Simulation summary

cubic CdS (space group F-43m) | SCAN | speed of sound for longitudinal waves 4.22 km/s | S-wave velocity VS 1.92 km/s | θD 217 K; vs lab value: CdS (P63mc): longitudinal speed of sound 4.5 km/s (single crystal, 300 K, piezoelectrically active mode); CdS (hexagonal, class 6mm, P63mc): transverse speed of sound 1800 m/s (piezoelectrically stiffened shear mode v4D); CdS (wurtzite, P63mc): Debye temperature 215 K (calorimetric, low-temperature limit)
orpiment (As2S3) | vdW-DF-cx | speed of sound for longitudinal waves 3.51 km/s | S-wave velocity VS 2.16 km/s | θD 237 K; vs lab value: As2S3 (amorphous): longitudinal speed of sound 2.6 km/s (298 K), transverse speed of sound 1.49 km/s (290 K), Debye temperature 450 K (calorimetric, glass, from Cp-T curves up to Tg, ±50 K, heat capacity curves)
B2 TlBr | MS2 | speed of sound for longitudinal waves 2.27 km/s | S-wave velocity VS 1.18 km/s | θD 125 K; vs lab value: longitudinal speed of sound 2.133 km/s (CsCl type, single crystal, 293 K, Hill average of single-crystal constants, ultrasonic pulse), transverse speed of sound 1.096 km/s (CsCl type, single crystal, 298 K, Hill average of single-crystal constants, ultrasonic pulse), Debye temperature 115.6 K (CsCl type, single crystal, 298 K, from elastic constants, Hill average of single-crystal constants, ultrasonic pulse)
YNiSi3 (space group Cmmm) | vdW-DF-cx | speed of sound for longitudinal waves 7.23 km/s | S-wave velocity VS 4.35 km/s | θD 567 K; vs lab value: Debye temperature 466 K (orthorhombic Cmmm, single crystal, calorimetric, thermal relaxation calorimetry)
Yb (space group Fm-3m) | vdW-DF2 | speed of sound for longitudinal waves 2.16 km/s | S-wave velocity VS 1.23 km/s | θD 115 K; vs lab value: Yb (fcc, Fm-3m): longitudinal speed of sound 1820 m/s; Yb (α, P63/mmc): Debye temperature 118 K (from elastic constants, value at 0 K)
α-Sr | LAK | speed of sound for longitudinal waves 2.70 km/s | S-wave velocity VS 1.36 km/s | θD 114 K; vs lab value: longitudinal speed of sound 2780 m/s (α (Cu type, fcc)), transverse speed of sound 1520 m/s, or 1.52 km/s, Debye temperature 148 K (fcc)
V2C (space group Pbcn) | r²SCAN+D4 | speed of sound for longitudinal waves 8.58 km/s | S-wave velocity VS 4.65 km/s | θD 699 K; vs lab value: VC0.5 (alloy, orthorhombic, Pbcn): Debye temperature 490 K (calorimetric)
PbTaSe2 (space group P-6m2) | rev-vdW-DF2 | speed of sound for longitudinal waves 3.17 km/s | S-wave velocity VS 1.53 km/s | θD 155 K; vs lab value: Debye temperature 145 K (single crystal, calorimetric, low-temperature heat capacity)
rock-salt EuO | PBE+D3 | speed of sound for longitudinal waves 4.67 km/s | S-wave velocity VS 2.75 km/s | θD 361 K; vs lab value: Debye temperature 350 K (single crystal, from elastic constants, from ultrasonic elastic constants at 78 K)
A15 Nb3Sn (space group Pm-3n) | PBE+D3 | speed of sound for longitudinal waves 5.02 km/s | S-wave velocity VS 2.07 km/s | θD 265 K; vs lab value: Debye temperature 234 K (A15)
pyrite FeS2 (space group Pa-3) | rVV10 | speed of sound for longitudinal waves 7.97 km/s | S-wave velocity VS 5.05 km/s | θD 688 K; vs lab value: longitudinal speed of sound 7.87 km/s (from the elastic moduli and density), transverse speed of sound 5.05 km/s (pyrite, mean value for mineral), Debye temperature 630 K (calorimetric, Debye fit near T/theta = 0.3)
stage-1 RbC8 | r²SCAN | speed of sound for longitudinal waves 8.99 km/s | S-wave velocity VS 5.42 km/s | θD 354 K; vs lab value: Debye temperature 361.9 K (calorimetric, low-temperature calorimetry)
Cs2CuCl4 (space group Pnma) | LDA | speed of sound for longitudinal waves 2.63 km/s | S-wave velocity VS 1.19 km/s | θD 127 K
spinel LiTi2O4 (space group Fd-3m) | PBEsol | speed of sound for longitudinal waves 7.82 km/s | S-wave velocity VS 4.28 km/s | θD 648 K; vs lab value: Debye temperature 657 K (normal spinel, ceramic, calorimetric, specific heat)
Cr2AlC MAX phase (space group P6_3/mmc) | revPBE+D3 | speed of sound for longitudinal waves 8.42 km/s | S-wave velocity VS 5.19 km/s | θD 774 K; vs lab value: longitudinal speed of sound 7.215 km/s (polycrystal, ultrasonic speeds of sound), transverse speed of sound 4.45 km/s (polycrystal, ultrasonic speeds of sound), Debye temperature 648 K (211 MAX phase, calorimetric)
Ni2NbSn (space group Fm-3m) | rev-vdW-DF2 | speed of sound for longitudinal waves 4.96 km/s | S-wave velocity VS 2.01 km/s | θD 264 K; vs lab value: Debye temperature 206 K (Heusler)
L10 PtHg | r²SCAN+rVV10 | speed of sound for longitudinal waves 3.48 km/s | S-wave velocity VS 1.46 km/s | θD 189 K; vs lab value: PtHg (tetragonally distorted cubic, P4/mmm): Debye temperature 206 K (from recoil-free fraction, two-phase PtHg + Hg2Pt sample, 199Hg Mössbauer spectroscopy)
zinc-blende HgSe | r²SCAN+D4 | speed of sound for longitudinal waves 2.96 km/s | S-wave velocity VS 1.29 km/s | θD 139 K; vs lab value: Debye temperature 151 K (zincblende, from elastic constants, low-temperature limit)
MAX-phase Ti2AlN | r²SCAN+D4 | speed of sound for longitudinal waves 8.91 km/s | S-wave velocity VS 5.50 km/s | θD 769 K; vs lab value: longitudinal speed of sound 8.553 km/s (polycrystal, resonant ultrasound spectroscopy), transverse speed of sound 5328 m/s, or 5.328 km/s (211 MAX phase), Debye temperature 692 K (211 MAX phase, calorimetric)
Ag (space group Fm-3m) | BEEF-vdW | speed of sound for longitudinal waves 3.32 km/s | S-wave velocity VS 1.57 km/s | θD 196 K; vs lab value: longitudinal speed of sound 3.65 km/s (isotropic), transverse speed of sound 1.6 km/s (0.99 fine), Debye temperature 225 K (fcc, bulk value)
orthorhombic Sb2Se3 (space group Pnma) | LAK | speed of sound for longitudinal waves 2.45 km/s | S-wave velocity VS 1.28 km/s | θD 122 K; vs lab value: Debye temperature 240 K (80 K)
alpha-Ce3Al | MS2 | speed of sound for longitudinal waves 3.21 km/s | S-wave velocity VS 1.84 km/s | θD 203 K
hcp Ti | vdW-DF3-opt2 | speed of sound for longitudinal waves 6.17 km/s | S-wave velocity VS 3.14 km/s | θD 408 K; vs lab value: longitudinal speed of sound 6130 m/s (293 K), transverse speed of sound 3182 m/s (293 K), Debye temperature 415 K (α, A3)
PbF2 (space group Fm-3m) | PBE+D3 | speed of sound for longitudinal waves 3.62 km/s | S-wave velocity VS 1.73 km/s | θD 222 K; vs lab value: longitudinal speed of sound 3.43 km/s (fluorite, polycrystal), transverse speed of sound 1.717 km/s (fluorite, 300 K, Hill average of single-crystal elastic constants, ultrasonic pulse), Debye temperature 219 K (cubic)